PBE+D3(BJ) run on VSnS3Se in P3m1 finished: volume = 20.3 Å³ per atom
MACE-MPA-0 (machine-learned potential) run on ordered Pt2Ge0.5Si0.5 in P-6m2, #187 finished: volume = 15.3 Å³ per atom
DFT-PBE run on BaCd2CSe in P3m1, #156 finished: volume = 24.4 Å³ per atom
PET-OMAD-S+D3(BJ) (machine-learned potential) run on GeSi2O6 in C222, #21 finished: volume = 14.5 Å³ per atom
PBEsol+SOC run on cubic LuH2 finished: volume = 10.2 Å³ per atom [measured: volume = 10.62 Å³/atom (diffraction)]
DFT-r2SCAN run on ordered SnZr0.5Ti0.5O3 in Fm-3m, #225 finished: volume = 13.1 Å³ per atom
AM05 run on Na6CS in R-3m finished: volume = 19.9 Å³ per atom
DFT-PBE run on MoP in P-6m2, +3.6% biaxial strain in the (0001) plane finished: volume = 15.2 Å³ per atom [measured: unstrained MoP (P-6m2): volume = 14.35 Å³/atom (diffraction)]
PET-OMat-S (machine-learned potential) run on ZrGeO4 in Cmmm, #65, at a pressure of 1.5 GPa finished: volume = 11.4 Å³ per atom [measured: ZrGeO4 (I41/a) at ambient pressure: volume = 10.41 Å³/atom (diffraction)]
DFT (LDA) run on Zn2PF in P-6m2, #187 finished: volume = 15.8 Å³ per atom
SevenNet-l3i5 (machine-learned potential) run on VWO5 in I4mm, #107, at a pressure of 3 GPa finished: volume = 17.1 Å³ per atom
DFT-r2SCAN run on Rb2BiPb3 in R-3m, #166 finished: volume = 37.1 Å³ per atom
DFT-PBEsol run on Fe2PdZn in P4/mmm, #123 (remark: not the ground state) finished: volume = 12.9 Å³ per atom
DFT-PBEsol run on CoAgCu4 in R-3m finished: volume = 14.6 Å³ per atom
r2SCAN+rVV10 run on TaRu3 in Pm-3m, #221 finished: volume = 14.5 Å³ per atom
DFT-PBE run on Dy3Os6Ni2B6 in Fmmm, #69 finished: volume = 13.2 Å³ per atom
rev-vdW-DF2 run on PdPtTe2 in R3m, #160 finished: volume = 23.1 Å³ per atom
BLYP+D3 run on Cs2PbZnBr6 in Pmm2, #25, at a pressure of 2 GPa finished: volume = 36.1 Å³ per atom
PW91 run on Li2RhIn in F-43m, #216 finished: volume = 15.8 Å³ per atom
PET-MAD-S 1.6 (machine-learned potential) run on Sb2O3 in P4_2/mcm, #132 finished: volume = 14.7 Å³ per atom [measured: Sb2O3 (Fd-3m): volume = 17.17 Å³/atom (diffraction)]
DFT (LDA) run on HfSnTiN3 in P3m1, #156 finished: volume = 12.7 Å³ per atom
PET-OMAD-S+D3(BJ) (machine-learned potential) run on WMo2Si6 in C222, #21, +0.8% [010] uniaxial strain finished: volume = 12.9 Å³ per atom
PBE+D3(BJ) run on GaB5N4As2 in Amm2, #38 finished: volume = 12.5 Å³ per atom
DFT-PBEsol run on W2CO in P-6m2, #187 finished: volume = 10.7 Å³ per atom
DFT-PBEsol run on B1 HfN finished: volume = 11.4 Å³ per atom [measured: volume = 11.53 Å³/atom (diffraction)]
DFT (LDA) run on Sc2InN3 in P-3m1, #164 finished: volume = 11.3 Å³ per atom
DFT-PBE run on ordered Zr0.75Ti0.25S2 in Amm2, #38 finished: volume = 20.1 Å³ per atom
PET-OMAD-S+D3(BJ) (machine-learned potential) run on chalcopyrite AgGaS2, -2% biaxial strain parallel to (001) finished: volume = 20.1 Å³ per atom [measured: unstrained AgGaS2 (I-42d): volume = 21.15 Å³/atom (diffraction)]
PET-OMAD-S (machine-learned potential) run on Au4AgIn2Sn in Pmm2, #25, -2.25% [100] uniaxial strain finished: volume = 19.6 Å³ per atom
SevenNet-l3i5 (machine-learned potential) run on cubic perovskite BaMoO3 finished: volume = 14.3 Å³ per atom
DFT-PBEsol run on ordered Mg0.5Zn0.5Se in P-4m2, #115 finished: volume = 24.3 Å³ per atom
EAM (force field) run on TiTa3Co8 in P-4m2, #115 finished: volume = 13.0 Å³ per atom